DFT (LDA) predicts that Pb2NbTiO6 in P4mm (remark: doubtful) has a computed band gap Eg of 0.00 eV.
DFT-PBEsol predicts that In6AlAs7 in Cm (-1.6% uniaxial strain along [100]) has a computed band gap Eg of 0.00 eV.
HSE06@PBE predicts that ordered In0.75Ga0.25Se in P3m1 (-1% biaxial strain in the (0001) plane) has a computed band gap Eg of 1.19 eV.
DFT-PBE gives LiLa2TaO6 in P21/c a computed band gap Eg of 3.93 eV.
rSCAN gives LiGaNb2O6 in Pmm2 (at 8 GPa) a computed band gap Eg of 0.00 eV.
DFT-HSE06 gives molybdenum triselenide (MoSe3) in P2_1/m (remark: doubtful: the step to a band edge, which was taken from another method's bands, may not hold here) a computed band gap Eg of 0.53 eV.
PW91 gives BAlAsSb in R3m a computed band gap Eg of 0.70 eV.
GW (G0W0 from PBE) predicts that InGa2N3 in I-4m2 (+2% biaxial strain in the (001) plane) has a computed band gap Eg of 1.35 eV.
PW91 gives Ta3NiC4 in Immm a computed band gap Eg of 0.00 eV.
LDA+SOC gives CuPt-ordered GaAs0.5Sb0.5 in R3m (-3% uniaxial strain along [1-100]) a computed band gap Eg of 0.00 eV. In the lab, unstrained GaAs0.5Sb0.5 (alloy, F-43m) shows a band gap of 0.81 eV.
DFT-PBEsol predicts that W2MoN3 in Amm2 (+3% biaxial strain in the (010) plane) has a computed band gap Eg of 0.00 eV.
DFT-PBEsol gives Cu2PbGeS4 in I-4 (+2.4% biaxial strain in the (001) plane) a computed band gap Eg of 0.40 eV. Measurements on unstrained Cu2PbGeS4 (phase not stated) find a band gap of 1.55 eV (trigonal).
HSE06@PBE gives SiO2 in Pna21 (-3% uniaxial strain along [001]) a computed band gap Eg of 7.45 eV. Measurements on unstrained SiO2 (quartz, P3121) find a band gap of 9.0 eV (approximate).
GW (G0W0 from PBE) predicts that cristobalite-type boron phosphate in I-4 (+1.6% biaxial strain in the (001) plane) has a computed band gap Eg of 10.37 eV.
HSE06@PBE predicts that AgO4I in I-42m has a computed band gap Eg of 1.67 eV. When AgO4I (I41/a) is measured, the optical gap is 1.69 eV (powder, direct, UV-vis diffuse reflectance).
DFT-PBE gives CsInHf2O6 in P4/mmm (at 3 GPa) a computed band gap Eg of 0.23 eV.
revTPSS gives Cs2ZrCl6 in Fm-3m a computed band gap Eg of 3.85 eV. When Cs2ZrCl6 (Fm-3m) is measured, the optical gap is 4.77 eV (nanostructure, UV-visible absorption onset).
DFT (LDA) predicts that Ge2Sc2Te5 in P-3m1 (on the lattice of Ge2Ga2Te5) has a computed band gap Eg of 0.32 eV.
GW (G0W0 from PBE) predicts that ordered GaSe0.5S0.5 in P6_3mc (-1.5% biaxial strain in the (0001) plane) has a computed band gap Eg of 2.21 eV.
DFT-HSE06 predicts that H12CuSnN2O6 in P-1 has a computed band gap Eg of 4.01 eV.
HSE03 predicts that TiRuIrAl in P4mm (-1.5% uniaxial strain along [001]) has a computed band gap Eg of 0.00 eV.
optB88-vdW gives ordered W0.5Mo0.5O3 in Imma (+1.8% shear strain between [010] and [001]) (remark: doubtful: the gap is so narrow that the bands may be crossed or inverted) a computed band gap Eg of 0.07 eV.
PBE+D3(BJ) gives ZrMoS4 in Cm a computed band gap Eg of 0.00 eV.
DFT-PBE gives Ag8SnSe6 in Pmn2_1 (-1.5% biaxial strain in the (001) plane) a computed band gap Eg of 0.00 eV. In experiments on unstrained Ag8SnSe6 (β', Pmn21), the optical gap is 0.83 eV (295 K, absorption edge).
DFT-r2SCAN gives SnGe2Te3 in P4/mmm (at 8 GPa) a computed band gap Eg of 0.00 eV.
DFT-HSE06 predicts that vanadium diselenide (VSe2) in P-3m1 (on the lattice of HfSe2) has a computed band gap Eg of 0.00 eV.
GW (G0W0 from PBE) gives ScNbP2Br2 in Pm a computed band gap Eg of 1.25 eV.
GW (G0W0 from PBE) gives Ga2B2N3As in Pmm2 a computed band gap Eg of 1.86 eV.
WC predicts that LiRhO2 in R-3m has a computed band gap Eg of 0.65 eV.
DFT-HSE06 predicts that GaAl7As8 in P-4m2 (+3% biaxial strain in the (001) plane) has a computed band gap Eg of 1.79 eV.
DFT-r2SCAN predicts that ordered Sn1.5Ge0.5SiN4 in Pm (at 4 GPa) has a computed band gap Eg of 1.79 eV.
DFT-HSE06 gives Na3ScI6 in Fm-3m a computed band gap Eg of 3.32 eV.